crystal	space group	theory	K0 [GPa]	experiment
monoclinic Co3O4	C2/m	r2SCAN+U+rVV10	177	Co3O4 (Fd-3m): bulk modulus 190 GPa
Ba4Cu5Ag	R3m	r²SCAN	26	-
monoclinic Y2Se3	C2/m	r²SCAN	44	-
rhombohedral Lu3ScO6	R-3	r²SCAN	169	-
cubic Cu3Ge2Ta2O12	Pn-3	r2SCAN+U	243	-
CsPt3Ga4	P4/mmm	r²SCAN	36	-
tetragonal BaGa2Se4	I422	r2SCAN+rVV10	33	-
CuInSe2	Pmc21	r2SCAN+rVV10	64	CuInSe2 (chalcopyrite, I-42d): bulk modulus 62 GPa